First-principles data

Q: What does PET-OMat-S (machine-learned potential) give for MoNb$_{2}$P$_{4}$Ta (Pmm2, no. 25)?
A: The VRH shear modulus G is 118.7 GPa, the VRH-averaged elastic modulus E is 295.2 GPa, the Voigt-Reuss-Hill Poisson ratio ν$_{VRH}$ is 0.243, the polycrystalline longitudinal elastic wave velocity v$_{l}$ is 6.718 km s⁻¹, the transverse elastic wave velocity in the polycrystal is 3.914 km s⁻¹ and the Debye temperature Θ$_{D}$ from the average sound velocity is 516.1 K.

Task: estimate the PET-OMat-S (machine-learned potential) result for SrAg2S2 (I41/amd).
Answer: VRH shear modulus G 15.50 GPa, VRH-averaged elastic modulus E 40.99 GPa, C$_{11}$ 58.96 GPa, C$_{12}$ 14.82 GPa, C$_{13}$ 28.91 GPa and C$_{33}$ 103.3 GPa

Q: What does PBEsol give for Cd$_{2}$MgSe$_{3}$ (P$\bar{3}$m1, no. 164)?
A: The VRH shear modulus G is 35.17 GPa, the VRH-averaged elastic modulus E is 90.18 GPa, the C$_{11}$ is 115.2 GPa, the C$_{12}$ is 43.74 GPa, the C$_{13}$ is 47.89 GPa and the C$_{33}$ is 111.2 GPa.

Q: What does PBEsol give for Cu2HfTe3 (P21/m)?
A: The VRH shear modulus G is 24.54 GPa, the VRH-averaged elastic modulus E is 60.69 GPa, the Voigt-Reuss-Hill Poisson ratio ν$_{VRH}$ is 0.237, the polycrystalline longitudinal elastic wave velocity v$_{l}$ is 2.970 km s⁻¹, the transverse elastic wave velocity in the polycrystal is 1.745 km s⁻¹ and the Debye temperature Θ$_{D}$ from the average sound velocity is 200.6 K.

Q: What does PET-OMat-S (machine-learned potential) give for SbTeZn (Pmn2$_{1}$, no. 31)?
A: The VRH shear modulus G is 12.67 GPa, the VRH-averaged elastic modulus E is 34.49 GPa, the Voigt-Reuss-Hill Poisson ratio ν$_{VRH}$ is 0.361, the polycrystalline longitudinal elastic wave velocity v$_{l}$ is 3.026 km s⁻¹, the transverse elastic wave velocity in the polycrystal is 1.411 km s⁻¹ and the Debye temperature Θ$_{D}$ from the average sound velocity is 157.0 K.

Task: estimate the MACE-MPA-0 (machine-learned potential) result for Pd3AgCu2 (P-3m1).
Answer: VRH shear modulus G 49.90 GPa, VRH-averaged elastic modulus E 133.4 GPa, C$_{11}$ 224.4 GPa, C$_{12}$ 101.7 GPa, C$_{13}$ 85.49 GPa and C$_{33}$ 230.5 GPa

Q: What does rigid-ion Morse (force field) give for BaGe$_{2}$Ni$_{2}$O$_{7}$ (I4/mmm, no. 139) (remark: not the ground state)?
A: The VRH shear modulus G is 94.20 GPa, the VRH-averaged elastic modulus E is 243.5 GPa, the C$_{11}$ is 270.2 GPa, the C$_{12}$ is 179.6 GPa, the C$_{13}$ is 146.2 GPa and the C$_{33}$ is 276.6 GPa.

Q: What does PET-OMAD-S (machine-learned potential) give for MgO (Cmc2$_{1}$, no. 36)?
A: The VRH shear modulus G is 41.52 GPa, the VRH-averaged elastic modulus E is 111.2 GPa, the ω$_{max}$(Γ) of the simulation cell is 539.4 cm^-1, the Voigt-Reuss-Hill Poisson ratio ν$_{VRH}$ is 0.339, the polycrystalline longitudinal elastic wave velocity v$_{l}$ is 7.780 km s⁻¹ and the transverse elastic wave velocity in the polycrystal is 3.842 km s⁻¹.
When MgO (Fm-3m) is measured, the Poisson's ratio is 0.18 (295 K, Voigt-Reuss-Hill average of measured elastic constants) and the transverse speed of sound is 5.963 km/s (polycrystal, 308 K, ultrasonic interferometry). When MgO (cubic, Fm-3m) is measured, the Young's modulus is 300 GPa (polycrystal, 293 K). When MgO (periclase, Fm-3m) is measured, the shear modulus is 130.8 GPa (single crystal, 298 K, Hill average from single-crystal moduli). When MgO (rock salt, Fm-3m) is measured, the longitudinal speed of sound is 9.67 km/s (300 K, Hill average of single-crystal constants, ultrasonic pulse).

Q: What does PBEsol give for BaMgO$_{8}$Si$_{2}$Zn$_{2}$ (P$\bar{3}$, no. 147)?
A: The VRH shear modulus G is 64.29 GPa, the VRH-averaged elastic modulus E is 164.1 GPa, the C$_{11}$ is 241.2 GPa, the C$_{12}$ is 102.7 GPa and the C$_{13}$ is 64.00 GPa.

Q: What does PBEsol give for CsGeSb (P3m1, no. 156)?
A: The VRH shear modulus G is 15.36 GPa, the VRH-averaged elastic modulus E is 38.97 GPa, the C$_{11}$ is 55.03 GPa, the C$_{12}$ is 16.50 GPa, the C$_{13}$ is 18.27 GPa and the C$_{33}$ is 38.84 GPa.

Q: What does MACE-MPA-0 (machine-learned potential) give for Ba$_{3}$Se$_{6}$Ti$_{2}$ (I4/mmm, no. 139)?
A: The VRH shear modulus G is 18.98 GPa, the VRH-averaged elastic modulus E is 48.94 GPa, the C$_{11}$ is 64.50 GPa, the C$_{12}$ is 31.46 GPa, the C$_{13}$ is 21.62 GPa and the C$_{33}$ is 69.81 GPa.

Task: estimate the MACE-MPA-0 (machine-learned potential) result for La2Rh3Ni (R-3m).
Answer: VRH shear modulus G 32.88 GPa, VRH-averaged elastic modulus E 90.53 GPa, C$_{11}$ 173.1 GPa, C$_{12}$ 99.24 GPa, C$_{13}$ 92.44 GPa and C$_{33}$ 185.2 GPa

Task: estimate the PBEsol result for MoNbO$_{4}$ (P$\bar{4}$2$_{1}$m, no. 113).
Answer: VRH shear modulus G 113.4 GPa, VRH-averaged elastic modulus E 297.7 GPa, C$_{11}$ 373.6 GPa, C$_{12}$ 276.9 GPa, C$_{13}$ 176.4 GPa and C$_{33}$ 390.7 GPa

Q: What does r2SCAN give for AgBaTe$_{3}$Y (Cmcm, no. 63)?
A: The VRH shear modulus G is 18.39 GPa, the VRH-averaged elastic modulus E is 47.46 GPa, the Voigt-Reuss-Hill Poisson ratio ν$_{VRH}$ is 0.290, the polycrystalline longitudinal elastic wave velocity v$_{l}$ is 3.207 km s⁻¹ and the transverse elastic wave velocity in the polycrystal is 1.743 km s⁻¹.

Task: estimate the MACE-MPA-0 (machine-learned potential) result for As$_{3}$ClI$_{2}$Sr$_{6}$ (C2/m, no. 12).
Answer: VRH shear modulus G 16.27 GPa, VRH-averaged elastic modulus E 40.58 GPa, ω$_{max}$(Γ) of the simulation cell 159.8 cm^-1, mixing energy relative to Sr$_{2}$AsCl and Sr$_{2}$AsI in the R$\bar{3}$m structure 9.608 meV atom⁻¹, Voigt-Reuss-Hill Poisson ratio ν$_{VRH}$ 0.247 and polycrystalline longitudinal elastic wave velocity v$_{l}$ 3.440 km s⁻¹

Q: What does PET-MAD-S 1.6 (machine-learned potential) give for Al$_{2}$HfN$_{4}$Zn (I$\bar{4}$2m, no. 121)?
A: The VRH shear modulus G is 84.65 GPa, the VRH-averaged elastic modulus E is 219.2 GPa, the C$_{11}$ is 235.2 GPa, the C$_{12}$ is 144.6 GPa, the C$_{13}$ is 144.2 GPa and the C$_{33}$ is 272.4 GPa.

Q: What does SevenNet-l3i5 (machine-learned potential) give for Pd$_{7}$Sr (Fm$\bar{3}$m, no. 225)?
A: The VRH shear modulus G is 32.84 GPa, the VRH-averaged elastic modulus E is 90.93 GPa, the C$_{11}$ is 152.1 GPa, the C$_{12}$ is 120.4 GPa, the C$_{44}$ is 53.26 GPa and the Voigt-Reuss-Hill Poisson ratio ν$_{VRH}$ is 0.384.

Task: estimate the PBEsol result for Ga$_{2}$InN$_{6}$Sc$_{3}$ (Pmmm, no. 47).
Answer: VRH shear modulus G 133.5 GPa, VRH-averaged elastic modulus E 328.8 GPa, Voigt-Reuss-Hill Poisson ratio ν$_{VRH}$ 0.232, polycrystalline longitudinal elastic wave velocity v$_{l}$ 7.988 km s⁻¹, transverse elastic wave velocity in the polycrystal 4.722 km s⁻¹ and Debye temperature Θ$_{D}$ from the average sound velocity 701.6 K

Task: estimate the LDA result for SSe$_{2}$Sn$_{4}$Te (P2/m, no. 10).
Answer: VRH shear modulus G 32.98 GPa, VRH-averaged elastic modulus E 82.94 GPa, Voigt-Reuss-Hill Poisson ratio ν$_{VRH}$ 0.257, polycrystalline longitudinal elastic wave velocity v$_{l}$ 4.014 km s⁻¹, transverse elastic wave velocity in the polycrystal 2.295 km s⁻¹ and Debye temperature Θ$_{D}$ from the average sound velocity 255.4 K

Task: estimate the PET-OMat-S (machine-learned potential) result for Li2SrTe2 (P-3m1).
Answer: VRH shear modulus G 18.96 GPa, VRH-averaged elastic modulus E 46.57 GPa, C$_{11}$ 51.99 GPa, C$_{12}$ 15.73 GPa, C$_{13}$ 15.83 GPa and C$_{33}$ 58.22 GPa

Q: What does PET-MAD-S 1.6 (machine-learned potential) give for CuIn$_{5}$ (P$\bar{3}$m1, no. 164)?
A: The VRH shear modulus G is 1.96 GPa, the VRH-averaged elastic modulus E is 5.80 GPa, the C$_{11}$ is 45.23 GPa, the C$_{12}$ is 40.25 GPa, the C$_{13}$ is 45.43 GPa and the C$_{33}$ is 59.61 GPa.

Task: estimate the PET-OMat-S (machine-learned potential) result for HTeY (P6$_{3}$/mmc, no. 194).
Answer: VRH shear modulus G 49.94 GPa, VRH-averaged elastic modulus E 114.3 GPa, C$_{11}$ 131.6 GPa, C$_{12}$ 31.96 GPa, C$_{13}$ 21.22 GPa and C$_{33}$ 84.54 GPa

Task: estimate the EAM (force field) result for Cu$_{4}$PdZr (F$\bar{4}$3m, no. 216).
Answer: VRH shear modulus G 54.52 GPa, VRH-averaged elastic modulus E 145.8 GPa, C$_{11}$ 203.7 GPa, C$_{12}$ 122.5 GPa, C$_{44}$ 66.39 GPa and Voigt-Reuss-Hill Poisson ratio ν$_{VRH}$ 0.338

Q: What does PBEsol give for AsLiSSe (Pm, no. 6)?
A: The VRH shear modulus G is 22.85 GPa, the VRH-averaged elastic modulus E is 56.59 GPa, the Voigt-Reuss-Hill Poisson ratio ν$_{VRH}$ is 0.238, the polycrystalline longitudinal elastic wave velocity v$_{l}$ is 4.044 km s⁻¹ and the transverse elastic wave velocity in the polycrystal is 2.369 km s⁻¹.